[r2SCAN+D3(BJ)] C2H2O4 [P21/c], at 1 GPa: lattice parameter a = 5.245 angstrom, cell length b = 5.706 angstrom, c = 5.236 angstrom, mass density = 2.144 g/cc, nearest-neighbor distance averaged over all atoms = 1.118 angstrom, shortest O–X distance (X in the first shell) = 1.013 angstrom; vs experimental value: C2H2O4 (P21/c): a = 5.327, b = 6.013, c = 5.446 Å (single crystal, 298 K, single-crystal X-ray diffraction, on the paper's own axes)
[r²SCAN] Sc₂InAl₂N₅ [R-3m, #166], at 12 GPa: lattice parameter a = 3.035 angstrom, c = 37.31 angstrom, mass density = 5.500 g/cc, nearest-neighbor distance averaged over all atoms = 2.120 angstrom, shortest Sc–X distance (X in the first shell) = 2.185 angstrom, distance from Sc to its farthest first-shell neighbor = 2.185 angstrom
[r²SCAN] VRh₃ [Pm-3m, #221], -1.5% uniaxial deformation along [111]: lattice parameter a = 3.763 angstrom, mass density = 11.21 g/cc, nearest-neighbor distance averaged over all atoms = 2.645 angstrom, shortest Rh–X distance (X in the first shell) = 2.645 angstrom, distance from Rh to its farthest first-shell neighbor = 2.677 angstrom, mean lateral strain ε_lat = 0.315 %; vs experimental value: unstrained VRh3 (L1_2, Pm-3m): a = 3.795 Å
[r²SCAN] In₄GaAsSb₄ [R3m, #160], at 4.5 GPa: lattice parameter a = 4.395 angstrom, c = 53.99 angstrom, mass density = 6.017 g/cc, nearest-neighbor distance averaged over all atoms = 2.657 angstrom, shortest As–X distance (X in the first shell) = 2.586 angstrom, distance from As to its farthest first-shell neighbor = 2.646 angstrom